SevenNet-0 (machine-learned potential) gives Pb₂HfTiO₆ (space group Pmm2) (remark: without LO-TO splitting) an ω_max(Γ) of 685 cm⁻¹.

PET-MAD-S 1.6 (machine-learned potential) predicts that GaSb (space group I-4m2) (-1.5% uniaxial strain along [110]) (remark: without LO-TO splitting) has an ω_max(Γ) of 149 cm⁻¹. In experiments on GaSb (F-43m), the highest zone-centre phonon is 226 cm⁻¹ (by Raman scattering, on a bulk sample).

LDA predicts that W2MoSi6 (space group C222) (-3.6% biaxial strain in the (010) plane) (remark: without LO-TO splitting) has an ω_max(Γ) of 483 cm⁻¹.

PBEsol gives HgAsSe₂ (space group R-3m) (remark: without LO-TO splitting) an ω_max(Γ) of 186 cm⁻¹.

r²SCAN+rVV10 gives BAs (space group P6₃/mmc) (remark: without LO-TO splitting) an ω_max(Γ) of 845 cm⁻¹. When BAs (zinc blende, F-43m) is measured, the highest zone-centre phonon is 697.7 cm⁻¹ (single crystal, Raman spectroscopy).

LDA predicts that Hg₃S₂Se (space group P-3m1) (remark: without LO-TO splitting) has an ω_max(Γ) of 217 cm⁻¹.

PET-OMat-S (machine-learned potential) predicts that SnSi4Ge5 (space group Cm) (remark: without LO-TO splitting) has an ω_max(Γ) of 389 cm⁻¹.

PET-MAD-S 1.6+D3(BJ) (machine-learned potential) predicts that HgZnAsI (space group P3m1) (remark: without LO-TO splitting) has an ω_max(Γ) of 249 cm⁻¹.